Simulation summary

Crystal & Space group & Case & Theory & Remark & Calculated electronic band gap [eV] & measured \\
\hline
α-Sr2CrO4 & - & spins up-up-down & HSE06 hybrid DFT & doubtful & 0.61 & Sr2CrO4 (I4/mmm): band gap = 0.3 eV (film, in-plane optical conductivity) \\
Ir2NbGe2 & I4/mmm & - & HSE06 hybrid DFT & - & 0.00 & - \\